DFT results

| crystal | space group | system | functional | remark | result | measured |
|---|---|---|---|---|---|---|
| Ti2PdAg | P4/mmm, No. 123 | - | r²SCAN | - | formation energy -0.20 eV per atom | - |
| SrHgSi | P63/mmc | +2.4% uniaxial strain along [0001] | LDA | doubtful: the k-mesh, or the interpolation on it, may be too coarse | uniaxial stress, positive in tension 0.999 GPa | - |
| ZnGeN2 | R-3m, No. 166 | in the ZnSiN2 lattice | r²SCAN | - | theoretical smallest direct gap 2.117 eV | unstrained ZnGeN2 (Pna21): band gap = 3.3 eV (approximate value) |
| LiRh2NiC | P4/mmm | - | MACE-MPA-0 (machine-learned potential) | - | formation energy -0.11 eV per atom | - |
| TaZnAg | P4/nmm | - | LDA | - | volume 15.6 Å³ per atom | - |
| Zr2RuHg | P4/mmm, No. 123 | - | PET-OMat-S (machine-learned potential) | without LO-TO splitting | highest zone-center phonon 208 cm⁻¹ | - |
| Al3AsSb2 | P3m1, No. 156 | biaxial ε∥ = -2.4%, (0001) plane | GGA-PBEsol | - | volume 26.2 Å³ per atom | - |
| SrZnO2 | P3121, No. 152 | - | r²SCAN | - | hole mass (harmonic mean over directions) 2.452 m_e | - |
| C2HgN2 | I-42d, No. 122 | - | r²SCAN+rVV10 | - | theoretical band gap 4.89 eV | - |
| Ti2Ru3In | P4/mmm | - | GGA-PBEsol | - | density of states within about 0.2 eV of the Fermi level 0.516 states/eV per atom; shear modulus (Hill average) 97.98 GPa; Young's modulus (Hill average) 255.0 GPa; elastic constant C11 377.0 GPa; elastic constant C12 129.7 GPa; elastic constant C13 146.5 GPa | - |
| Fe2Pd4CuPt | Cmmm, No. 65 | at a pressure of 8 GPa | EAM (force field) | - | lowest optical phonon at the zone centre (negative if imaginary) 58.93 cm⁻¹ | - |
| Ga5AlPAs5 | P3m1, No. 156 | - | r²SCAN | - | lowest optical phonon at the zone centre (negative if imaginary) 40.47 cm⁻¹; mean lattice thermal conductivity at 300 K 33.90 W/(m K); lattice thermal conductivity across the c axis at 300 K 38.41 W/(m K); mean lattice thermal conductivity at 300 K with a single isotope of each element 34.57 W/(m K) | - |
| MgInAlO4 | R3m | +2% uniaxial strain along [0001] | r²SCAN | - | lowest optical phonon at the zone centre (negative if imaginary) 122.7 cm⁻¹; mean lattice thermal conductivity at 300 K 26.62 W/(m K); lattice thermal conductivity across the c axis at 300 K 30.65 W/(m K); lattice thermal conductivity along the c axis at 300 K 18.57 W/(m K); mean lattice thermal conductivity at 300 K with a single isotope of each element 26.81 W/(m K) | - |
| In2Ga2SbAs3 | C2, No. 5 | - | HSE06 | - | electron effective mass 0.03 electron masses | - |
| Ag5Sn | P-62m, No. 189 | biaxial ε∥ = -2%, (0001) plane | r²SCAN | - | lattice constant a 5.005 Å; lattice constant c 4.918 Å; density 10.24 g/cm³; mean distance to the nearest neighbour 2.884 Å; shortest distance from Ag to its first shell of neighbours 2.878 Å; longest distance from Ag to its first shell of neighbours 2.979 Å | - |
| MgSnSbBi | R3m, No. 160 | - | HISS+SOC | - | theoretical band gap 0.00 eV | - |
| Ge3S2Se2Te2 | P3m1, No. 156 | in the Sn3S2Se2Te2 lattice | TM | - | density of states within about 0.2 eV of the Fermi level 0.439 states/eV per atom | - |
| RbKZn2As2 | P-3m1, No. 164 | - | HSE06 | - | theoretical band gap 1.17 eV | - |
| Mg2SO | Cmmm, No. 65 | +1.8% [010]/[100] shear strain | OFR2 | - | energy relative to the unstrained cell 0.201 meV/atom; shear stress 0.236 GPa | - |
| Ba3Lu4O9 | R-3, No. 148 | - | rVV10 | - | theoretical smallest direct gap 3.198 eV | Ba3Lu4O9 (R3): band gap = 5.64 eV (powder, diffuse reflectance) |
| BeSe | P42/mnm, No. 136 | -1% strain applied along the [001] axis | SCAN | - | volume 17.8 Å³ per atom | - |
| CaGeO3 perovskite | Pnma, No. 62 | +1% strain applied along the [001] axis | LDA (VWN) | - | theoretical smallest direct gap 2.254 eV | - |
| Rb2CrF5 | P4/mmm, No. 123 | biaxial ε∥ = +3%, (001) plane | r²SCAN | - | highest zone-centre vibration of the computed cell 626.6 cm⁻¹; largest spin moment on one atom 2.530 μB; energy relative to the unstrained cell 4.606 meV/atom; mean in-plane stress, positive in tension 1.250 GPa | - |
| MgCdZn4Se6 | Pmm2, No. 25 | - | PET-OMat-S+D3(BJ) (machine-learned potential) | - | volume 24.1 Å³ per atom | - |